Simulation summary

Calculations on monoclinic VSn$_2$I$_6$ (C2/m, #12) with DFT-LDA yield a total magnetic moment per atom of 0.33 Bohr magnetons per atom.
Calculations on monoclinic K$_2$HfF$_4$Br$_2$ (C2/m, #12) with DFT (PBEsol) yield a Debye characteristic temperature from elastic data of 143.4 K.
With hybrid DFT (HSE06), we obtain for tetragonal CaRuAl$_2$ (P4/mmm, #123) a formation energy from the elements of -0.53 eV/atom.
With PBEsol+DMFT, we obtain for YCo4Ga (F-43m) a maximum long-time d-shell magnetic moment in the paramagnetic phase of 0.651 μ_B, a max. d-shell μ$_{inst}$ of 1.552 μ_B and a quasiparticle mass enhancement of 2.098.
Calculations on rhombohedral CdZn$_4$S$_3$Te$_2$ (R3m, #160) with MACE-MPA-0 (machine-learned potential) (remark: without LO-TO splitting) yield a highest optical phonon frequency at Γ of 286 cm⁻¹.
Calculations on orthorhombic CsRbPdH$_4$ (Pmmm, #47) with N12 yield an electron effective mass of 0.35 m₀.
Calculations on Ba2AgCuTe2F2 (P-4m2) (at 2 GPa) with DFT (PBEsol) (remark: without LO-TO splitting) yield a highest optical phonon frequency at Γ of 251 cm⁻¹.
With DFT (PBEsol), we obtain for orthorhombic Ag$_2$HgSiTeSe$_3$ (Pmn2$_1$, #31) a mean separation ⟨d⟩ between selenium and its 4 closest neighbors of 2.560 Å.
With vdW-DF-cx, we obtain for Mg3NSb (Pm-3m) (+0.8% biaxial strain in the (001) plane) a volume per atom of 17.1 Å^3/atom.
Experimentally, MgGeO3 (R-3) has a bulk modulus of 195 GPa (ilmenite, powder, isothermal, diamond anvil cell XRD). Calculations on MgGeO$_3$ ilmenite with PET-OMAD-S (machine-learned potential) yield a K$_0$ of 174 GPa.
Calculations on triclinic Pd$_3$Ni$_3$CuAu$_2$In$_3$ (P$\bar{1}$, #2) with DFT-LDA (remark: doubtful: it includes the strain energy of another functional's geometry) yield a formation energy from the elements of -0.24 eV/atom.
Calculations on cubic Ba$_2$AlTaO$_6$ (Fm$\bar{3}$m, #225) (at 5 GPa) with DFT (PBEsol) yield a volume per atom of 12.2 Å^3/atom.
Calculations on monoclinic BaSrScNbO$_6$ (Cm, #8) (+1% biaxial strain in the (001) plane, other dimensions held) with TASK yield a computed min. direct gap of 3.852 eV.
With DFT (r2SCAN), we obtain for monoclinic AlTlBiAsTe$_4$ (P2/m, #10) (remark: doubtful: the cell and its end members may not have kept one structure) an energy relative to the composition-weighted average of Tl$_2$BiAsTe$_4$ and Al$_2$BiAsTe$_4$ in their P2/m forms of 68.24 meV/atom.
Calculations on triclinic Be$_2$Zn$_3$CdSe$_2$S$_2$Te$_2$ (P1, #1) with DFT (PBEsol) yield an ε$_s$ of 10.4.
Calculations on orthorhombic ZrCoZn (Cmcm, #63) (+0.8% uniaxial strain along [001]) with DFT (r2SCAN) yield a density of states N(E) averaged over approximately E$_F$ ± 0.2 eV of 0.545 states/eV per atom, a strain energy E$_s$ of 0.496 meV/atom and a uniaxial stress (tension positive) of 1.265 GPa.
With DFT (r2SCAN), we obtain for tetragonal Ag$_2$CdI$_4$ (I$\bar{4}$2m, #121) (-1.2% biaxial strain in the (100) plane) a cell parameter along the c axis of 12.56 Å, a density of 5.185 g/cc, an average nearest-neighbor distance of 2.826 Å, a shortest bond length from Ag to its first coordination sphere of 2.841 Å, a maximum first-shell bond length around silver of 2.844 Å and a perpendicular strain ε$_⊥$ along the (100) normal of 1.625 %.
Calculations on rhombohedral Mg$_2$Cd$_3$S$_5$ (R3m, #160) (at 1 GPa) with mTASK yield a computed energy gap of 3.64 eV.
With SCAN, we obtain for tetragonal Ca$_2$IrH$_5$ (I4mm, #107) a computed energy gap of 0.97 eV.
With N12, we obtain for tetragonal PdCu$_3$ (I4/mmm, #139) a density of states N(E) averaged over approximately E$_F$ ± 0.2 eV of 0.306 states/eV per atom, a ⟨v$_F$⟩ of 8.456 10⁵ m/s, a Drude ħω_p (rms average over x, y and z) of 7.239 eV, an in-plane Drude plasma frequency of 6.995 eV, a bare c-axis plasma frequency ω$_p$,c of 7.703 eV and a product of resistivity and electron mean free path, averaged over directions of 8.805 10⁻¹⁶ Ω m².
Calculations on triclinic Bi$_2$TeS$_3$ (P1, #1) with DFT (PBEsol) yield a density of 6.183 g/cc, an average nearest-neighbor distance of 2.546 Å, a lattice parameter a of 6.992 Å, a cell parameter along the c axis of 8.091 Å, an avg. NN distance (S) of 2.424 Å and an avg. NN distance (Te) of 2.707 Å.
With r²SCAN-L, we obtain for orthorhombic Nb$_2$Ir$_3$Pt$_3$ (Fmmm, #69) a formation energy from the elements of -0.56 eV/atom.
Calculations on Sr2CaCo3Si6 (C2/m) with DFT (r2SCAN) (remark: without LO-TO splitting) yield a highest optical phonon frequency at Γ of 393 cm⁻¹.
Calculations on orthorhombic Ga$_4$PNSb$_2$ (Pmm2, #25) with DFT (r2SCAN) yield a volume per atom of 21.6 Å^3/atom.
With DFT (r2SCAN), we obtain for triclinic CdZnSi$_2$SbP$_3$ (P1, #1) (at 6 GPa) (remark: without LO-TO splitting) a highest optical phonon frequency at Γ of 515 cm⁻¹.
Experimentally, unstrained AlN (phase not stated) has a density of 3.26 g/cm³ (298 K, hexagonal). Calculations on rhombohedral AlN (R3m, #160) (-1.6% uniaxial strain along [0001]) with DFT (r2SCAN) yield a lattice parameter a of 3.102 Å, a cell parameter along the c axis of 37.05 Å, a density of 3.307 g/cc, an average nearest-neighbor distance of 1.879 Å, a shortest bond length from N to its first coordination sphere of 1.871 Å and a maximum first-shell bond length around nitrogen of 1.888 Å.
With DFT-LDA, we obtain for rhombohedral CdHfN$_2$ (R$\bar{3}$m, #166) a formation energy from the elements of -1.29 eV/atom.
When unstrained Zr2Se (Pnnm) is measured, the volume is 19.91 Å³/atom (diffraction). Calculations on hexagonal Zr$_2$Se (P6$_3$/mmc, #194) (+1.5% biaxial strain in the (11-20) plane) with PET-MAD-S 1.6 (machine-learned potential) yield a volume per atom of 22.3 Å^3/atom.
Calculations on monoclinic BiSeBr (P2$_1$/m, #11) with r²SCAN+D3(BJ) yield a formation energy from the elements of -0.72 eV/atom.
With HISS, we obtain for cubic Rb$_2$CaMgF$_6$ (Fm$\bar{3}$m, #225) a computed min. direct gap of 10.36 eV, a polycrystalline shear modulus in the Voigt-Reuss-Hill approximation of 36.46 GPa, a Young's modulus E in the Hill approximation of 91.62 GPa, an elastic stiffness coefficient c$_{11}$ of 123.1 GPa, an elastic stiffness coefficient c$_{12}$ of 32.51 GPa and an elastic stiffness coefficient c$_{44}$ of 31.53 GPa.
With rev-vdW-DF2, we obtain for trigonal CsLiSnCl$_6$ (P312, #149) a volume per atom of 32.3 Å^3/atom.
Calculations on tetragonal VCo$_3$Al$_2$ (P4/mmm, #123) (on the lattice of VCo3Ga2) with PBEsol+SOC yield a density of states N(E) averaged over approximately E$_F$ ± 0.2 eV of 0.665 states/eV per atom.